Calculated properties

Crystal, Space group, Case, Theory, Remark, Result, measured
BiSbSeTe2, P2/m, -, r²SCAN+D3(BJ), -, calculated min. direct gap 0.322 eV, -
YPtSb, F-43m, "Sc substituting for Y, 1 in 8", PBE, -, calculated HOMO-LUMO energy gap ΔE_HL 0.163 eV; calculated width of the largest electronic gap close to E_F 0.207 eV, undoped YPtSb (F-43m): band gap 0.16 eV (high-temperature resistivity)
S5 Se1 W3, -, "neutral V_{W} center (next to 5 S and 1 Se) in a sheet, supercell size: 27 atoms", HSE06, -, calculated width of the largest electronic gap close to E_F 0.961 eV; calculated HOMO-LUMO energy gap ΔE_HL 0.535 eV, -
AlInB4N3P3, Cm, -, PBEsol, -, avg. distance from Al to its 2 NNs 1.873 Å; avg. distance from In to its 2 NNs 2.097 Å, -
matlockite-type bismuth oxyiodide, -, "sheet, 2-layer slab", PBE+D3(BJ), -, calculated min. direct gap 1.912 eV, "bulk BiOI (P4/nmm): smallest direct gap 1.94 eV (298 K, optical absorption)"
Al2 C2 Ti1 V3, P3m1, "Ga_{Al} center (next to 6 Al and 6 V), 1 in every 8 substituted", PBEsol, -, substitution energy -0.09 eV, -
Ga1 P1 S1 Zn1, R3m, -, HSE06, -, calculated width of the largest electronic gap close to E_F 2.798 eV; calculated HOMO-LUMO energy gap ΔE_HL 2.798 eV, -
HfSiO4, P-421m, "(100) surface, 6.7 Å film", WC, doubtful: it includes the strain energy of another functional's geometry, specific surface energy 0.80 J m-2, -
L12 AgAu3, Pm-3m, -, EAM (force field), -, average volume per atom 16.8 Å³ per atom, -
Sc3InN4, Pmmm, "neutral Li interstitial, 32-atom cell, from the pure elements", SCAN, doubtful: it includes the strain energy of another functional's geometry, defect formation enthalpy ΔH_f 2.70 eV, -
CuAl2-type Zr2Fe, -, "(101) slab, slab thickness = 10.4 Å", SevenNet-0 (machine-learned potential), -, specific surface energy 1.69 J m-2, -
CsHClF, Ima2, "(010) surface, 3.4 Å film", PBEsol, -, EA 1.52 eV, -
Co1 Fe4 Mn1 O8, F-43m, -, PBE, doubtful, DOS within ~0.4 eV of E_F 0.725 states/eV per atom; spin polarization near the Fermi level -84.28 %; ΔH_mix relative to CoFe2O4 (Fd-3m) and MnFe2O4 (Fd-3m) -28.84 meV per atom, -
bismuth selenoiodide, Pnma, "(010) slab, slab thickness = 4.2 Å", HSE06, -, EA 3.95 eV, "BiSeI (Pnma): electron affinity 4.1 eV (film, UPS ionisation energy minus the measured optical gap)"
calcium digermanide, P-3m1, "(11-20) slab, slab thickness = 18.3 Å", rev-vdW-DF2, doubtful: it includes the strain energy of another functional's geometry, specific surface energy 0.83 J m-2, -
CsHF2, -, "(100) film, about 9 Å thick (on the ordered crystal's own axes)", revPBE, -, EA 0.97 eV, -
Ge3 O8 Si1, P2, "neutral Si_{Ge} center (site 3 of 3), supercell size: 24 atoms, reference: pure elements", MACE-MPA-0+D3(BJ) (machine-learned potential), -, defect formation enthalpy ΔH_f -2.91 eV, -
Pb2ZrTiO6, Amm2, "(010) surface, 4.0 Å film", PBEsol, -, EA 3.64 eV, -
rock-salt strontium telluride, -, -, PW91, -, calculated min. direct gap 2.505 eV, smallest direct gap 3.6 eV (optical spectroscopy)
Ag2Ni3Sn2, Cm, "(010) surface, 8.0 Å film", r2SCAN, -, specific surface energy 1.12 J m-2, -
chromium, Im-3m, "(111) slab, slab thickness = 6.5 Å", r²SCAN+rVV10, -, DOS within ~0.2 eV of E_F 1.274 states/eV per atom, -
Cd1 Mg4 Te8 Zn3, R3m, -, PBE+D4, -, direction-averaged hole mass m_h (harmonic mean) 0.225 m_0; ΔH_mix relative to MgCdTe2 (R3m) and MgZnTe2 (R3m) 1.665 meV per atom, -
In4 S1 Se3, Pm, "sheet, thickness 1 layer", PBE+D3(BJ), doubtful, EA 4.36 eV, -
Re2S3Se, Pm, "Bi substituting for Se, 1 in 4", LDA, -, DOS within ~0.4 eV of E_F 0.320 states/eV per atom, -
beta-Si3N4, P63/m, "S substituting for N (site 1 of 2), 1 in 24", BLYP+D3(BJ), doubtful: it includes the strain energy of another functional's geometry, substitution energy 5.85 eV, -
Ruddlesden-Popper Ba2PbO4, I4/mmm, "(001) surface, 6.6 Å film", PBE0@PBE, -, calculated min. direct gap 3.901 eV, -
Li1 Mo2 Na1 O6, R32, -, PET-MAD-S 1.6 (machine-learned potential), -, G_H 77.03 GPa; Young's modulus (Voigt–Reuss–Hill average) 194.0 GPa; maximum phonon frequency at Γ (simulation cell) 773.0 cm^-1, -
As2 Be1 Ge1, R3m, "(11-20) slab, slab thickness = 3.9 Å", PBEsol, -, VBM depth below vacuum 5.41 eV, -
Al1 In2 P3, P-3m1, "neutral V_{P} center (next to 6 In), supercell size: 24 atoms, reference: pure elements", PET-OMat-S (machine-learned potential), -, defect formation enthalpy ΔH_f 0.02 eV, -
Pb4S2SeTe, C2/m, "(100) surface, 21.1 Å film", PW91, -, calculated min. direct gap 0.772 eV, -
Sb4S3Te3, C2/m, "(010) surface, 6.1 Å film", LDA, -, ⟨d_NN⟩ 2.601 Å; vertical distance between the film's topmost and bottommost nuclei 4.101 Å; separation of the closest pair of atoms 2.412 Å, -
Hf1 S4 Zr1, C2/m, "sheet, thickness 1 layer", PBE, -, VBM depth below vacuum 6.37 eV, -